First-principles data

HSE06+D3(BJ) predicts that an ultrathin sheet of IrSF (P3m1, No. 156) (4-layer) has a theoretical minimum direct band gap of 1.048 eV.

GGA-PBEsol gives Ti2Se(100) (C2/m, No. 12) (film 6.9 angstroms in thickness) a surface energy σ of 1.1 J/m².

HSE06 predicts that a neutral vacancy on the Zn sublattice (V(Zn)) in ZnMgSeTe (R3m, No. 160) (28-atom simulation cell, with respect to the elemental phases) (remark: doubtful: it includes the strain energy of another functional's geometry) has an E_form of 3.7 eV.

r²SCAN+rVV10 predicts that Au2NiLa(001) (Cmcm, No. 63) (film 7.5 angstroms in thickness) has a surface energy σ of 1.5 J/m².

r²SCAN predicts that Y4SiSb2 (I-42d, No. 122) has a cell parameter a of 8.975 Å and a lattice constant c of 9.273 Å.

HSE06 gives Ga3As2Sb (P31m) a theoretical largest spacing between adjacent energy levels near the Fermi level of 0.409 eV and a theoretical gap between the highest occupied and lowest unoccupied levels of 0.409 eV.

r²SCAN predicts that ZnFe2Ti3 (P4/mmm, No. 123) has an average volume per atom of 14 Å^3/atom.

HSE06 gives an Os substitutional on Ir (Os(Ir)) in IrTaSi (F-43m, No. 216) (1 of 16 replaced) a theoretical largest spacing between adjacent energy levels near the Fermi level of 1.244 eV and a theoretical gap between the highest occupied and lowest unoccupied levels of 0.000 eV.

LDA gives a neutral vacancy on the Se sublattice (V(Se)) (site 2 of 3) in WSe6ICl6 (P-1, No. 2) (supercell of 28 atoms) a near-Fermi-level density of states (DOS, window half-width ≈ 0.4 eV) of 0.580 states/eV per atom.

HSE06 gives an In substitutional on Al (In(Al)) in AlGa5Sb6 (Pmm2, No. 25) (1 of 4 replaced) a substitutional energy of 0.2 eV.

r²SCAN gives a neutral vacancy on the Mo sublattice (V(Mo)) in MoHfSi4 (P4/mmm, No. 123) (supercell of 24 atoms) a near-Fermi-level density of states (DOS, window half-width ≈ 0.4 eV) of 0.345 states/eV per atom.

r²SCAN gives CaSr3Ba3 (P6_3/m, No. 176) a ΔE_f of 0.0 eV atom⁻¹.

PBEsol+DMFT gives Al2PtRhLa (P4/nmm, No. 129) a long-time d-shell moment in the paramagnet (maximum over sites) of 0.019 μB, an instantaneous d-shell moment (maximum over sites) of 1.139 μB and a m*/m_band of 1.012.

r²SCAN+D3(BJ) gives AlCaAsO(11-20) (P6_3mc, No. 186) (film 7.8 angstroms in thickness) a surface energy σ of 1.1 J/m².

GGA-PBEsol predicts that PbZrO4 (I4_1/a, No. 88) has a ΔE_f of -2.2 eV atom⁻¹.

r²SCAN gives a Sr substitutional on La (Sr(La)) in CoLa2CaO6 (R-3, No. 148) (1 of 8 replaced) a cell parameter a of 5.742 Å, a lattice constant c of 13.39 Å, an average of the 6 shortest interatomic distances from the doping site of 2.631 Å and a change in average atomic volume of 0.122 %.

TASK gives MoNbTa2S8 (Pmm2, No. 25) a near-Fermi-level density of states (DOS, window half-width ≈ 0.4 eV) of 0.469 states/eV per atom.

r²SCAN predicts that a neutral Sn-on-Pd antisite defect (Sn(Pd)) in SnPd2Sr5 (Fmmm, No. 69) (supercell of 32 atoms) has a near-Fermi-level density of states (DOS, window half-width ≈ 0.4 eV) of 0.520 states/eV per atom.

HSE06 gives a Si substitutional on Cu (Si(Cu)) in beta-CuPd (12.5% Si substitution) a near-Fermi-level density of states (DOS, window half-width ≈ 0.4 eV) of 0.169 states/eV per atom.

r²SCAN+D3(BJ)+SOC predicts that GaZn2Ti3(110) (P4/mmm, No. 123) (film 5.9 angstroms in thickness) has a near-Fermi-level density of states (DOS, window half-width ≈ 0.2 eV) of 1.069 states/eV per atom.

HSE06 gives zeta-V4C3(10-11) (film 7.5 angstroms in thickness) a near-Fermi-level density of states (DOS, window half-width ≈ 0.2 eV) of 0.317 states/eV per atom.

GGA-PBEsol predicts that In3Cu(110) (P2_1/m, No. 11) (film 10.6 angstroms in thickness) has a surface energy σ of 0.6 J/m².

HSE06 gives the (100) surface of TiRh5 (Cmmm) (7.6 Å film) a theoretical electronic band gap of 0.0 eV.

r²SCAN predicts that BiLa2Te(110) (I4_1/amd, No. 141) (film 9.2 angstroms in thickness) has a workfunction of 3.1 eV.

LDA gives the (100) surface of PdPb2 (I4/mcm) (17.2 Å film) a theoretical electronic band gap of 0.0 eV. In experiments on bulk PdPb2 (I4/mcm), the band gap is 0 eV (a metal, no gap).

r²SCAN gives Al4CuNi2(11-20) (R-3m, No. 166) (film 6.1 angstroms in thickness) a near-Fermi-level density of states (DOS, window half-width ≈ 0.2 eV) of 0.419 states/eV per atom.

r²SCAN+rVV10 gives ReSnNb2Se8 (Cm, No. 8) a theoretical electronic band gap of 0.0 eV.

r²SCAN+SOC gives Ag2PtMg6(10-11) (P-3m1, No. 164) (film 14.7 angstroms in thickness) a workfunction of 3.4 eV.

WC gives an Ag substitutional on Mg (Ag(Mg)) in MgF2 (magnesium difluoride) (Pbcn, No. 60) (1 of 8 replaced) a total spin moment per cell of 1 μB and a maximum spin magnetic moment on a single atom of 0.581 μB.

GGA-PBEsol predicts that HfPd5CoGe4 (Amm2, No. 38) has a ΔE_f of -0.5 eV atom⁻¹.

r²SCAN predicts that an As substitutional on Nb (As(Nb)) in A15 AuNb3 (1 of 24 replaced) has a near-Fermi-level density of states (DOS, window half-width ≈ 0.4 eV) of 1.007 states/eV per atom.

GGA-PBEsol predicts that the (010) surface of IrB (iridium monoboride) (Pnma, No. 62) (film 3.8 angstroms in thickness) has a mean nearest-neighbour (NN) spacing of 2.052 Å, an extent of the slab's atomic coordinates along the surface normal of 1.832 Å and a minimum interatomic distance of 2.052 Å.